DFT results

Ge1 O6 Ti2 (C222) / PBE (remark: doubtful) / hole effective mass (harmonic mean over directions) 2.335 m_0
ordered MgS0.5Se0.5 (I-4m2), phosphorus replacing sulfur, substituted fraction x = 1/8 / PBE0 / calculated width of the largest electronic gap close to EF 2.361 eV / calculated HOMO-LUMO gap 0.000 eV / net spin magnetisation per cell 1 μB / largest on-site spin moment 0.324 μB
B1 Cs1 Se3 (P2_1/c) / PBEsol / V/N 28.1 Å^3/atom [measured: volume = 28.56 Å³/atom (diffraction)]
La2SbBi (R-3m), (11-20) surface, 9.2 Å film / PBEsol (remark: doubtful) / DOS within ~0.2 eV of EF 0.239 states/eV per atom
ordered Si0.5Ge0.5 (R-3m), tin replacing germanium (next to 4 Ge), substituted fraction x = 1/16 / PET-OMAD-S (machine-learned potential) / substitutional energy 0.42 eV
Hf1 O2 (P4_2/nmc), (100)-oriented surface, 8.9 Å thick / rSCAN (remark: doubtful: it includes the strain energy of another functional's geometry) / surface energy 1.74 J m⁻²
Pb2ZrSnO6 (Pmm2) / PBE / V/N 14.8 Å^3/atom
ordered MoS0.75Se0.75Te0.5 (Pm), neutral vacant tellurium site (site 2 of 2), supercell size: 24 atoms / PBE+D3(BJ) / mean outward relaxation of the nearest neighbours around the defect -0.060 angstrom / maximum host-atom displacement 0.082 angstrom
CuPt-ordered InAs0.5Sb0.5 (R3m), (11-20)-oriented surface, 4.5 Å thick / PBEsol / ionization potential (IP) 4.96 eV
1T-HfSe2, sheet, 2 ML / LDA / electron affinity χ 5.33 eV
Be (P6_3/mmc), neutral boron at an interstitial site, 72-site supercell, all Δμ = 0 relative to the elemental phases / MACE-MPA-0 (machine-learned potential) / formation energy E_f 2.73 eV
scotlandite (PbSO3), (010)-oriented surface, 5.3 Å thick / PBEsol / electron affinity χ 2.93 eV
Be1 Cl2 (C2/c), sulfur replacing chlorine, substituted fraction x = 1/20 / r2SCAN+D3(BJ) / net spin magnetisation per cell 1 μB / largest on-site spin moment 0.536 μB
monoclinic ZrO2, (010)-oriented surface, 5.2 Å thick / PBEsol / ionization potential (IP) 3.83 eV
S1 Se1 W1, neutral antisite sulfur on the selenium sublattice in a sheet, 36-site supercell, all Δμ = 0 relative to the elemental phases / PBEsol / formation energy E_f -0.56 eV
Ge1 Sb1 Sc1 Te4 (R3m), sheet, 1-layer / r2SCAN+rVV10 (remark: doubtful: it includes the strain energy of another functional's geometry) / enthalpy of formation -0.30 eV atom⁻¹
C1 Ge7 (P-43m), arsenic replacing carbon, substituted fraction x = 1/4 / r2SCAN / DOS within ~0.4 eV of EF 0.107 states/eV per atom
MgZnO2 (R-3m), Cl substituting for O, under +2.4% of biaxial strain in the (0001) plane ({111} on the underlying cubic axes), 1 in 14 / r2SCAN (remark: doubtful: it includes the strain energy of another functional's geometry) / substitutional energy 5.24 eV
Nb1 Si4 W1 (C2/m), (100)-oriented surface, 8.0 Å thick / PBE / surface energy 2.04 J m⁻²
ordered Cd0.5Zn0.5S (P3m1), (11-20)-oriented surface, 3.9 Å thick / PBE+D4 (remark: doubtful: it includes the strain energy of another functional's geometry) / surface energy 0.47 J m⁻²
tetragonal AgGaS2 / rev-vdW-DF2 / calculated direct gap Eg,dir 0.737 eV [measured: band gap = 2.7 eV (300 K, thermal gap)]
α-HGaO2, (010)-oriented surface, 6.0 Å thick / HSE06@PBE / calculated direct gap Eg,dir 4.743 eV [measured: HGaO2 (Pnma): band gap = 4.9 eV (nanostructure, UV-vis absorption)]
Mg4ZnO5 (C2/m), Ag substituting for Mg (site 1 of 2), 1 in 12 / HSE06@PBE / calculated width of the largest electronic gap close to EF 2.181 eV / calculated HOMO-LUMO gap 1.547 eV / net spin magnetisation per cell 1 μB / largest on-site spin moment 0.403 μB
Cs2 F6 Pd1 (Fm-3m), (110)-oriented surface, 9.5 Å thick / PBEsol / ionization potential (IP) 7.14 eV
hexagonal MoTe2, sheet, 3 ML / rev-vdW-DF2 / electron affinity χ 4.16 eV [measured: MoTe2 (P63/mmc): electron affinity = 4.14 eV (film, 5.6 nm, UPS valence edge combined with the Tauc gap)]
Fe3 Mn1 (R-3m), (11-20)-oriented surface, 3.6 Å thick / MEAM (force field) / surface energy 2.16 J m⁻²
C1 Hf1 N1 Ti1 (P4/mmm), (110)-oriented surface, 4.4 Å thick / PET-MAD-S 1.6 (machine-learned potential) / surface energy 1.82 J m⁻²
Ge4 Nb1 O16 Ti2 Zr1 (I222) / MACE-MPA-0 (machine-learned potential) / compression modulus 160 GPa
Mg2 O8 Pt3 (R-3m), (0001)-oriented surface, 4.8 Å thick / PBEsol / electron affinity χ 2.78 eV
ordered Ga0.2Al0.8P (Imm2) / PBE / softest optical mode frequency at q = 0 (negative if unstable) 92.43 cm⁻¹
Co1 Ni1 Pd1 Pt1 (P4mm), (110)-oriented surface, 5.6 Å thick / PBE / DOS within ~0.2 eV of EF 1.467 states/eV per atom / degree of spin polarisation around EF -68.22 % / largest on-site spin moment 2.106 μB
C2 Hf1 Ta1 (P4/mmm), (110)-oriented surface, 4.5 Å thick / LDA (remark: doubtful: it includes the strain energy of another functional's geometry) / surface energy 2.21 J m⁻²